AuInSe2 (space group R3m) | r2SCAN | volume 22.8 Å³ per atom
Sn3Se4Te2 (space group P3m1), 2 GPa | LDA (remark: doubtful: it relaxed to a cell whose proportions differ from the given one's by over 8%) | volume 24.8 Å³ per atom
Ag6IrSc (space group Fm-3m) | v2-sregTM (remark: doubtful) | density of states within about 0.2 eV of the Fermi level 0.526 states/eV per atom
BeMgAsH (space group P3m1) | r2SCAN | volume 13.0 Å³ per atom
GaTlAg2O4 (space group P-3m1) | PBEsol | energy of formation -0.81 eV per atom
ZrHf2Sc9 (space group Immm), -2.25% axial strain in the [010] direction | HSEsol | density of states within about 0.4 eV of the Fermi level 1.189 states/eV per atom | energy relative to the unstrained cell 1.589 meV/atom | uniaxial stress, positive in tension -1.015 GPa
Co2P2O7 (space group C2/m) | MACE-MPA-0 (machine-learned potential) | volume 11.3 Å³ per atom [experiment: volume 11.36 Å³/atom (298 K, diffraction)]
Cu2LaMg (space group Fm-3m), biaxial ε∥ = +2.4%, (111) plane | r2SCAN | calculated band gap 0.00 eV
GaZn2Ca3 (space group P4/mmm), biaxial ε∥ = +1%, (100) plane | PET-OMAD-S (machine-learned potential) | lowest optical phonon at the zone centre (negative if imaginary) 82.19 cm⁻¹
AlBAsSb (space group Pmm2) | PBEsol (remark: without LO-TO splitting) | top optical phonon 554 cm⁻¹
Sr2SI2 (space group R-3m) | optB86b-vdW | energy of formation -2.16 eV per atom
V6WO12 (space group R-3) | PBEsol+DMFT | largest lasting moment of a d shell in the paramagnet 1.941 μB | largest instantaneous moment of a d shell 2.152 μB